HfScAu8Zn2 (P-1, triclinic), pressure: 3 GPa by DFT-PBEsol -> volume 16.7 Å³ per atom
HfZn2 (P6/mmm, hexagonal) by DFT-r2SCAN -> volume 16.5 Å³ per atom; vs experimental value: HfZn2 (Fd-3m): volume 16.34 Å³/atom (diffraction)
Cu2CdSnSSe3 (Cm, monoclinic), uniaxial strain ε = +2% along [010] by MACE-MPA-0 (machine-learned potential) -> volume 24.6 Å³ per atom
TiHf2 (Cmmm, orthorhombic) by BEEF-vdW -> volume 20.7 Å³ per atom
ordered Mg0.5Cd0.5O (R-3m, rhombohedral), +2.4% (0001) biaxial strain by DFT-PBEsol -> volume 11.5 Å³ per atom
K2RhO2F (P-3m1, trigonal) by DFT-PBEsol -> volume 13.7 Å³ per atom
ordered Rb0.5Li0.5I (Cmcm, orthorhombic) by DFT-PBEsol -> volume 38.4 Å³ per atom
Ga3Al3P2Bi4 (P3m1, trigonal) by optPBE-vdW -> volume 29.1 Å³ per atom
Ti2VMoN2 (Imm2, orthorhombic), uniaxial strain ε = -1% along [001] by DFT-PBEsol -> volume 11.6 Å³ per atom
MgZnGeSe4 (I-4, tetragonal) by DFT-PBEsol -> volume 24.3 Å³ per atom
AuCuAl (Ama2, orthorhombic) by EAM (force field) -> volume 15.4 Å³ per atom
VMo (Fd-3m, cubic) by DFT-PBEsol -> volume 14.1 Å³ per atom
SrIr2B2N (I4/mmm, tetragonal), pressure: 5 GPa by PET-OMat-S (machine-learned potential) -> volume 12.6 Å³ per atom
C2Cl4S2 (P2_1/c, monoclinic) by r2SCAN+D3(BJ) -> volume 21.9 Å³ per atom
Cs2HgTe (Fm-3m) by DFT-r2SCAN -> volume 45.6 Å³ per atom
B20 NiSi (P213), +2.4% uniaxial strain along [111] by DFT-PBEsol -> volume 11.2 Å³ per atom; vs experimental value: unstrained NiSi (Pnma): volume 12.10 Å³/atom (diffraction)
TaNb2Cr2Mo (Cmmm, orthorhombic), +1.2% (010) biaxial strain by DFT-HSE06 -> volume 15.5 Å³ per atom
Pb2SnCdSe4 (Pm, monoclinic) by DFT-r2SCAN -> volume 31.9 Å³ per atom
Ta2NbGe2 (P4/mbm, tetragonal) by DFT-HSE06 -> volume 16.5 Å³ per atom
Zn2Y2Cu2As3P (Cm, monoclinic) by GAM -> volume 19.9 Å³ per atom
AlB3N3As (Cm, monoclinic) by DFT-PBEsol -> volume 10.4 Å³ per atom
BaMg2Ge2 (Fmmm, orthorhombic) by DFT-PBEsol -> volume 24.2 Å³ per atom; vs experimental value: BaMg2Ge2 (I4/mmm): volume 24.71 Å³/atom (diffraction)
V6CuAu (Pm-3, cubic) by DFT-PBEsol -> volume 13.3 Å³ per atom
ordered Na1.5Li0.5Se (P-4m2, tetragonal) by DFT-r2SCAN -> volume 24.0 Å³ per atom